Computed values

Q: What does MACE-MPA-0 (machine-learned potential) give for O9 Pb3 Sn1 Ti2 in Cm?
A: The bulk modulus is 76 GPa.

Q: What does DFT-r2SCAN give for Ca3 Pb1 in Pm-3m?
A: The lattice constant a is 5.047 Å, the density is 4.230 g/cm³, the mean distance to the nearest neighbour is 3.568 Å, the shortest distance from Ca to its first shell of neighbours is 3.568 Å and the longest distance from Ca to its first shell of neighbours is 3.568 Å.

Task: estimate the vdW-DF2 result for InGaN2 in P63mc (at 6 GPa).
Answer: theoretical smallest direct gap 0.457 eV
In experiments on In0.5Ga0.5N (alloy, wurtzite, P63mc), the band gap is 1.75 eV (film, 295 K, optical absorption).

Q: What does PBE0@PBE give for Na2ZnSe2 in Ibam?
A: The theoretical smallest direct gap is 3.537 eV.
When it is measured, the band gap is 2.9 eV (powder, diffuse reflectance).

Q: What does DFT-PBE give for Al2 O5 Si1 in Cmcm?
A: The volume is 9.5 Å³ per atom.
Measurements on Al2 O5 Si1 (P-1) find a volume of 9.17 Å³/atom (diffraction).

Task: estimate the DFT-r2SCAN result for AgIn in C2/m (remark: without LO-TO splitting).
Answer: highest zone-center phonon frequency 155 cm⁻¹

Task: estimate the PET-MAD-S 1.6 (machine-learned potential) result for Al8 Cu2 Pt1 Ru1 in C222 ((001) plane strained biaxially by -1.5%).
Answer: volume 15.0 Å³ per atom

Q: What does WC give for a 2D sheet of thallium iodide (+1% equibiaxial in-plane strain)?
A: The hole mass (harmonic mean over directions) is 0.363 m_e.

Task: estimate the DFT-PBE result for titanium aluminide in P4/mmm (constrained to the MnAl lattice).
Answer: bulk modulus 231 GPa
Measurements on unstrained TiAl (γ, P4/mmm) find a bulk modulus of 110 GPa (298 K).

Task: estimate the DFT-PBE result for Mo2 Nb1 Ta1 in Fm-3m (remark: doubtful: it includes the strain energy of another functional's geometry).
Answer: formation energy -0.14 eV per atom

Q: What does DFT-PBEsol give for barium peroxide in Cmcm (remark: without LO-TO splitting)?
A: The highest zone-center phonon frequency is 891 cm⁻¹.
Measurements on BaO2 (I4/mmm) find a highest zone-centre phonon of 843 cm⁻¹ (powder, Raman).

Q: What does DFT-r2SCAN give for As4 In5 Sb1 in R3m?
A: The volume is 29.8 Å³ per atom.